r²SCAN run on mohite (Cu2SnS3) finished: average volume per atom = 20.0 Å³ per atom; vs measured: volume 20.06 Å³/atom (293 K, diffraction)
r2SCAN+rVV10 run on MnBr2 (P-1, No. 2) finished: average volume per atom = 25.9 Å³ per atom
r2SCAN+rVV10 run on CsYCoS3 (Cmcm, No. 63) finished: average volume per atom = 26.3 Å³ per atom
r2SCAN+rVV10 run on Sr2Ni5O10Br2 (P-1, No. 2) finished: average volume per atom = 16.0 Å³ per atom
GGA-PBE run on Cs2MoO4 (C2/m) finished: average volume per atom = 24.4 Å³ per atom; vs measured: Cs2MoO4 (Pnma): volume 23.15 Å³/atom (diffraction)
GGA-PBE run on CsCl-type HfIr finished: average volume per atom = 17.8 Å³ per atom
r²SCAN run on TiMoNi2B2 (P2_1/m, No. 11) finished: average volume per atom = 10.2 Å³ per atom
GGA-PBE run on LaSc2O4 (Cmcm) finished: average volume per atom = 12.9 Å³ per atom
r2SCAN+D4 run on Bi3Al2Te3I3Br6 (Cm) finished: average volume per atom = 38.5 Å³ per atom
r²SCAN run on KRa2IO6 (R-3, No. 148) finished: average volume per atom = 16.8 Å³ per atom
r²SCAN run on chalcopyrite ZnGeP2 (I-42d, No. 122) finished: average volume per atom = 19.9 Å³ per atom; vs measured: volume 20.05 Å³/atom (diffraction)
r2SCAN+U+rVV10 run on monoclinic CrCl3 finished: average volume per atom = 22.3 Å³ per atom; vs measured: CrCl3 (P3212): volume 22.60 Å³/atom (diffraction)
r²SCAN run on cubic YHO (F-43m, No. 216) finished: average volume per atom = 12.2 Å³ per atom
r2SCAN+U run on cubic MnZrF6 (Fm-3m, No. 225) finished: average volume per atom = 17.5 Å³ per atom
r2SCAN+U run on Cs3FeBr5 (I4/mcm, No. 140) finished: average volume per atom = 40.2 Å³ per atom
r²SCAN run on ilmenite-type CdTiO3 finished: average volume per atom = 11.8 Å³ per atom; vs measured: volume 11.85 Å³/atom (diffraction)
HSE run on KAg3S2 (P-3m1) finished: average volume per atom = 29.8 Å³ per atom
GGA-PBE run on Lu2ZrRh3 (P-3m1, No. 164) finished: average volume per atom = 18.7 Å³ per atom
r2SCAN+U run on cryolite-type Na3CrF6 finished: average volume per atom = 12.1 Å³ per atom; vs measured: volume 12.39 Å³/atom (diffraction)
r2SCAN+U run on Cs2SrCoO4 (P2_1/m, No. 11) finished: average volume per atom = 21.1 Å³ per atom
r2SCAN+rVV10 run on Ca2Ni3O6 (C2/m) finished: average volume per atom = 10.9 Å³ per atom
r2SCAN+rVV10 run on TiOsAs (P4/nmm, No. 129) finished: average volume per atom = 15.6 Å³ per atom
r²SCAN run on PdO2 (P-3m1, No. 164) finished: average volume per atom = 11.8 Å³ per atom
r2SCAN+rVV10 run on Ba3P14 (R32) finished: average volume per atom = 26.2 Å³ per atom; vs measured: Ba3P14 (P21/c): volume 24.94 Å³/atom (diffraction)
GGA-PBE run on Ag2BaSiTe4 (I222, No. 23) finished: average volume per atom = 33.0 Å³ per atom
r²SCAN run on ThOF2 (Pnma, No. 62) finished: average volume per atom = 14.0 Å³ per atom
r²SCAN run on WMo4N3 (P-6m2) finished: average volume per atom = 11.5 Å³ per atom
r²SCAN run on CaZnGe (P6_3/mmc, No. 194) finished: average volume per atom = 21.6 Å³ per atom
r2SCAN+rVV10 run on RhTeBr (P3m1) finished: average volume per atom = 25.1 Å³ per atom
r2SCAN+rVV10 run on Fr2Sr2BiAs (Pmma) finished: average volume per atom = 45.8 Å³ per atom
GGA-PBEsol run on ordered Hf0.2Ti0.8In (P4/m, No. 83) finished: average volume per atom = 18.9 Å³ per atom
r2SCAN+rVV10 run on BaSb2O6 (P-31m, No. 162) finished: average volume per atom = 15.6 Å³ per atom; vs measured: volume 15.59 Å³/atom (294 K, diffraction)